compound & symmetry & observed & theory & mean atomic volume [A^3/atom] \\
\hline
tetragonal barium magnesium cadmium telluride BaMg2CdTe4 & I-42m, tetragonal & - & HSEsol & 33 \\
monoclinic TlBS3 & P21/c, monoclinic & volume 21.44 Å³/atom (diffraction) & r2SCAN meta-GGA & 22 \\
hexagonal niobium iron carbide Nb2FeC & P63/mmc, hexagonal & - & r2SCAN meta-GGA & 14 \\
monoclinic europium aluminum phosphide Eu3Al2P4 & C2/c, monoclinic & - & r2SCAN+rVV10 & 23 \\
triclinic MnO3H3 & P1, triclinic & - & r2SCAN+rVV10 & 8 \\
CsMnCl4 & R-3 & - & r2SCAN meta-GGA & 30 \\
orthorhombic sodium zinc selenide Na2ZnSe2 & Ibam, orthorhombic & - & r2SCAN+rVV10 & 23 \\
La2AcS4 & I-42d & - & r2SCAN meta-GGA & 25 \\
beta-FeP4 & - & volume 14.55 Å³/atom (diffraction) & DFT (PBE) & 15 \\
tetragonal intermetallic YFeCo & P4/nmm, tetragonal & - & DFT (PBE) & 18 \\
orthorhombic barium iridium silicide Ba2IrSi5 & Amm2, orthorhombic & - & DFT (PBE) & 22 \\
monoclinic iron palladium hydride FePd5H & Cm, monoclinic & - & r2SCAN meta-GGA & 13 \\
orthorhombic Ba2SiS4 & Pnma, orthorhombic & - & r2SCANh & 26 \\
RbY2SbS5 & Fmmm & - & r2SCAN+rVV10 & 27 \\
tetragonal ordered Ba0.5Ca0.5Te2 & P4/nbm, tetragonal & - & DFT (PBE) & 35 \\
tetragonal intermetallic Hf2ZnGa5 & P4/mmm, tetragonal & - & DFT (PBE) & 17 \\
monoclinic lithium titanium chloride Li3TiCl6 & C2/m, monoclinic & - & r2SCAN+U+rVV10 & 20 \\
Fr5I3BrCl & P4mm & - & r2SCAN+rVV10 & 45 \\
monoclinic MnGeO3 & C2/m, monoclinic & MnGeO3 (Pbca): volume 12.07 Å³/atom (diffraction) & r2SCAN+U & 11 \\
rhombohedral lithium iron sulfide Li5Fe3S7 & R3, rhombohedral & - & r2SCAN+rVV10 & 19 \\
MnCl3 & C2/c & - & r2SCAN+U+rVV10 & 22 \\
NaCl-type CsI & - & CsI (Pm-3m): volume 47.62 Å³/atom (diffraction) & r2SCAN meta-GGA & 59 \\
orthorhombic calcium magnesium oxide CaMg9O10 & Cmmm, orthorhombic & - & r2SCAN meta-GGA & 10 \\
nitronium nitrate (N2O5) & P63/mmc, hexagonal & volume 11.89 Å³/atom (diffraction) & r2SCAN+rVV10 & 11 \\
orthorhombic silver selenide Ag2Se & Pnma, orthorhombic & Ag2Se (P212121): volume 19.80 Å³/atom (diffraction) & r2SCAN meta-GGA & 20 \\
half-Heusler ZnLiAs & - & - & r2SCAN meta-GGA & 17 \\
monoclinic niobium sulfide NbS4 & P2/m, monoclinic & - & r2SCAN+rVV10 & 23 \\
cubic Ti3AlCN3 & Pm-3m, cubic & - & r2SCAN meta-GGA & 9 \\
rhombohedral cesium potassium copper arsenide CsK2Cu3As2 & R-3m, rhombohedral & - & DFT (PBE) & 27 \\
filled skutterudite Fe4LaAs12 & Im-3, cubic & - & r2SCAN meta-GGA & 17 \\
Na2SrCuF7 & Cmmm & - & r2SCAN meta-GGA & 13 \\
rhombohedral MnB4O7 & R-3, rhombohedral & - & r2SCAN+U & 9 \\